Within non-SCC DFTB (tight binding), alpha-quartz silica is found to have a ΔE relative to Pna21 of -1.75 meV atom⁻¹.
Experiment gives unstrained Nb3Si (hexagonal) a density of 7.8 g/cm³. Nb3Si (space group #82) ((001) in-plane biaxial strain of -2.25%) was studied in PBE, where its lattice parameter a equals 10.07 Å, its c-axis length equals 5.258 Å, its theoretical density equals 7.638 g/cc, its average nearest-neighbor distance equals 2.574 Å, its shortest Si–X distance (X in the first shell) equals 2.584 Å and its longest center-to-vertex distance in the Si coordination polyhedron equals 3.141 Å.
Within PET-OMat-S (machine-learned potential), Al2TaNbO8 (space group #44) is found to have a lowest zone-centre optic mode frequency (negative when imaginary) of 21.81 cm^-1.
Within PBE+U, Na2MnFeF6 (space group #127) is found to have an average volume per atom of 14 Å³ per atom.
Within RPBE, Ru2PtNi (space group C2/m) (on the lattice of Fe2PtNi) is found to have a density of states within about 0.2 eV of the Fermi energy of 1.357 states/eV per atom and an average v_F of 3.260 10⁵ m/s.
As measured, unstrained Ti6BSi2 (P-62m) has a volume of 14.86 Å³/atom (diffraction). Within PET-OMAD-S (machine-learned potential), Ti6BSi2 (space group P-62m) (+1% biaxial strain in the (0001) plane) is found to have an average volume per atom of 14 Å³ per atom.
Ti2NbN3 (space group #71) ((001) in-plane biaxial strain of +1.5%) was studied in r2SCAN, where its lattice parameter a equals 3.074 Å, its unit-cell parameter b equals 4.368 Å, its c-axis length equals 9.060 Å, its theoretical density equals 6.297 g/cc, its average nearest-neighbor distance equals 2.133 Å and its shortest Nb–X distance (X in the first shell) equals 2.184 Å.
SnGe9 (space group #44) (at 2 GPa) was studied in PET-OMAD-S (machine-learned potential), where its average volume per atom equals 23 Å³ per atom.
Within MACE-MPA-0 (machine-learned potential), Mn2CoNi2 (space group #107) (remark: without LO-TO splitting) is found to have an ω_max(Γ) of 254 cm^-1.
ScPb2NbO6 (space group #38) was studied in PBEsol (remark: without LO-TO splitting), where its ω_max(Γ) equals 733 cm^-1.
ZnHfO3 (space group #8) was studied in HSE03, where its calculated lowest direct band-gap energy E_dir equals 4.362 eV.
Within r2SCAN, an ultrathin sheet of CdBrI (biaxial strain ε_∥ = +0.8%) (remark: doubtful) is found to have an EA of 3.8 eV.
An ultrathin sheet of Bi3SbSe6 was studied in LDA, where its E_f equals -0.3 eV/atom.
TiSiC2 (space group P63mc) (-1.5% biaxial strain in the (0001) plane) was studied in PET-MAD-S 1.6 (machine-learned potential) (remark: without LO-TO splitting), where its ω_max(Γ) equals 833 cm^-1.
Within optB88-vdW, liberite (lithium beryllium silicate) (+2.25% [010] uniaxial strain) is found to have a calculated lowest direct band-gap energy E_dir of 6.166 eV.
In the lab, CuO (C2/c) shows a volume of 10.13 Å³/atom (diffraction). cupric oxide (space group #225) was studied in PBE, where its average volume per atom equals 10 Å³ per atom.
Within r2SCAN, CuScCl4 (space group #65) (at 6 GPa) is found to have a calculated electronic band gap of 0.9 eV.
Experiment gives unstrained PbTiO3 (P4mm) a volume of 12.63 Å³/atom (diffraction). Within SevenNet-l3i5 (machine-learned potential), lead titanate (space group #38) ((001) in-plane biaxial strain of +1.5%) is found to have an average volume per atom of 13 Å³ per atom.
InGaSe2 (space group #156) (+1.5% [11-20] uniaxial strain) was studied in PBEsol+D3(BJ) (remark: doubtful: the gap is so narrow that the bands may be inverted), where its direction-averaged hole mass m_h (harmonic mean) equals 0.075 m₀.
MgMn (space group #221) (lattice fixed to that of LiMg) was studied in LDA, where its calculated electronic band gap equals 0.0 eV.
Within LDA, ZrWSe4 (space group #10) is found to have a density of states within about 0.2 eV of the Fermi energy of 0.526 states/eV per atom.
Ba4Y2ScAlSe10 (space group #8) was studied in PBEsol, where its average volume per atom equals 28 Å³ per atom.
GaAl2N2P (space group #4) (lattice fixed to that of GaAl2N2As) was studied in vdW-DF-cx (remark: doubtful), where its direction-averaged hole mass m_h (harmonic mean) equals 0.458 m₀.
FeMg3S8 (space group #148) ((11-20) in-plane biaxial strain of -1.5%) was studied in PBEsol, where its lattice parameter a equals 8.205 Å, its c-axis length equals 10.05 Å, its theoretical density equals 3.233 g/cc, its average nearest-neighbor distance equals 2.222 Å, its shortest Fe–X distance (X in the first shell) equals 2.267 Å and its longest center-to-vertex distance in the Fe coordination polyhedron equals 2.293 Å.
LaN3O6 (space group #160) ((0001) in-plane biaxial strain of -3.6%) was studied in PBEsol, where its calculated lowest direct band-gap energy E_dir equals 2.273 eV.
Within RPBE, NbWMo2Te8 (space group #187) is found to have a density of states within about 0.4 eV of the Fermi energy of 0.275 states/eV per atom.
Within PBEsol, Ta2NbN3 (space group #189) is found to have a density of states within about 0.2 eV of the Fermi energy of 0.125 states/eV per atom.
An ultrathin sheet of Ga2SeS (uniaxial strain of -1% parallel to the shortest primitive vector) was studied in PBE, where its average nearest-neighbor distance equals 2.430 Å, its height difference Δz between the highest and lowest atoms equals 4.764 Å, its shortest Se–X distance (X in the first shell) equals 2.470 Å, its longest center-to-vertex distance in the Se coordination polyhedron equals 2.476 Å and its lateral strain ε_lat (in-plane) equals 0.235 %.
Within HSE03, LuCrAsS (space group #129) is found to have a magnetization M of 0.0 μB per atom.
Within r²SCAN+D3(BJ), WMo2VS8 (space group #44) is found to have a density of states within about 0.4 eV of the Fermi energy of 0.216 states/eV per atom.
MgMnC2O6 (space group R-3) was studied in PET-OMat-S (machine-learned potential), where its C44 equals 43.59 GPa, its Poisson's ratio (Voigt–Reuss–Hill average) equals 0.273, its longitudinal sound velocity v_l (polycrystalline) equals 7.189 km s⁻¹, its polycrystalline shear wave velocity equals 4.019 km s⁻¹ and its Debye temperature Θ_D from the average sound velocity equals 614.4 K.
Within CHGNet 0.3.0+D3(BJ) (machine-learned potential), Al3NPAs (space group #156) ((0001) in-plane biaxial strain of -1.6%) (remark: doubtful: it relaxed to a cell whose proportions differ from the given one's by over 8%) is found to have an average volume per atom of 17 Å³ per atom.